KC6 (space group P6/mmm) was studied in r2SCAN meta-GGA, where its net magnetic moment μ equals 0.00 μB per atom.
Na4Al4Ge12Si7 (space group P-43n) was studied in r2SCAN meta-GGA, where its volume equals 22.0 Å³/atom.
Cu2GeO3 (space group P-1) (temperature: 300) was studied in Boltzmann equation in r2SCAN, where its average phonon broadening relative to mode frequency at 300 K from the BTE with the r2SCAN functional equals 2.91 % and its off-diagonal fraction κOD/κL at 300 K (BTE, r2SCAN) equals 5.64 %.
KNbS2 (space group P21/m) was studied in self-consistent phonons (a learned potential corrected by r2SCAN, on DFT's structure as the potential relaxed it when warm), where its F_vib(300 K, SCPH, r2SCAN-corrected MLIP) equals -3.0 meV atom⁻¹, its volume at 300 K from SCPH with an r2SCAN-corrected machine-learned potential equals 20.93 Å³/atom and its degree of anharmonicity at 300 K (SCPH, machine-learned potential corrected to r2SCAN) equals 0.21. Experimentally, KNbS2 (P63/mmc) has a volume of 19.65 Å³/atom (diffraction).